crystal  space group  case  method  remark  result  experimental value
pyrophanite (manganese(II) titanate)  R-3  -  r²SCANh  without LO-TO splitting  maximum zone-center phonon frequency (no LO-TO splitting) 693 cm⁻¹  highest zone-centre phonon 684 cm⁻¹ (ilmenite, ceramic, 300 K, Raman spectroscopy)
titanium trisulphide (TiS3)  P2_1/m  -  HSE06+D3  -  average volume per atom 17.3 Å³ per atom  volume 18.12 Å³/atom (293 K, diffraction)
alpha-quartz GeO2  P3121  -  DFT-r2SCAN  -  unit cell dimension a 4.988 Å; unit cell dimension c 5.676 Å  a = 4.972, c = 5.648 Å (quartz type)
tetragonal barium tungsten oxide  -  -  PBE+U  of the electrons alone, at long wavelengths  n 1.84; refractive index anisotropy (Δn) 0.00268  refractive index 1.84
L12 ScRh3  -  -  revPBE+D3  -  heat of formation -0.64 eV per atom  formation enthalpy -206.8 kJ/mol (powder, direct synthesis calorimetry)
fcc iridium  Fm-3m  -  PBE+D3  -  c33 629 GPa; c44 281 GPa; c66 281 GPa  C44 256 GPa (single crystal, 300 K)
perovskite europium titanium oxide  Pm-3m  -  rVV10  -  unit cell dimension a 3.936 Å  a = 3.904 Å (cubic perovskite)
B2 MgAg  Pm-3m  -  optB88-vdW  -  unit cell dimension a 3.316 Å  a = 3.287 Å (CsCl type (B2))
catangasite (Ca3Ga3TaSi2O14)  P321  using the r2SCAN-rVV10 relaxed structure  DFT-r2SCAN  of the electrons alone, at long wavelengths  n 1.81; refractive index anisotropy (Δn) 0.0704  -
T′-neodymium copper oxide  I4/mmm  -  r²SCAN+U  the highest polar mode's  TO phonon wavenumber at the Brillouin zone centre 513 cm⁻¹  -
KV4O10  Cmcm  -  vdW-DF3-opt2  -  local spin moment on V 0.00 Bohr magnetons  -
Co2TiSi  Fm-3m  -  revTPSS  -  average volume per atom 11.5 Å³ per atom  -
Tl2BiP2S7  C2/c  using the r2SCAN-rVV10 relaxed structure  G0W0 from HSE06  -  computed band gap 3.32 eV  -
orpiment (As2S3)  P21/c  on the r2SCAN+rVV10 structure  G0W0 from r²SCAN  -  computed band gap 2.99 eV  band gap 2.6 eV (monoclinic)
daubréelite (iron thiochromite)  -  -  HSEsol  -  unit cell dimension a 9.931 Å  a = 9.998 Å (295 K, high-resolution synchrotron powder diffraction)
alpha-manganese(II) molybdate  -  -  r²SCANh  -  computed smallest direct band-gap energy Eg,dir 3.10 eV  -
Nb2CAs MAX phase  P6_3/mmc  -  DFT-r2SCAN  -  unit cell dimension a 3.343 Å; unit cell dimension c 11.882 Å  a = 3.322, c = 11.911 Å (293 K, powder XRD)
Ruddlesden–Popper Sr3Ti2O7  I4/mmm  -  HSEsol  -  computed smallest direct band-gap energy Eg,dir 3.74 eV  -
indium orthovanadate-III  -  -  revPBE+D3  -  heat of formation -1.93 eV per atom  -
carbon (C)  Fd-3m  r2SCAN-optimized structure  G0W0 from HSE06  -  computed band gap 6.01 eV  band gap 5.4 eV (diamond, 0 K)
Bi12TiO20  I23  -  MS2  -  heat of formation -1.39 eV per atom  -
hypodiboric acid (H4B2O4)  P2_1/c  -  DFT (LDA)  -  computed band gap 4.26 eV  -
bismuth telluride iodide (BiTeI)  P3m1  -  DFT-r2SCAN  of the electrons alone, at long wavelengths  n 3.07; refractive index anisotropy (Δn) 0.904  -
spinel MnCr2S4  Fd-3m  -  vdW-DF3-opt2  -  unit cell dimension a 9.956 Å  a = 10.06 Å (spinel)